{"formula": "Mo", "case": "-0.75% biaxial strain in the (111) plane", "xc": "DFT-PBEsol", "volume per atom [Å³/atom]": 15.2, "expt.": "unstrained Mo (Im-3m): volume = 15.59 Å³/atom (diffraction)"}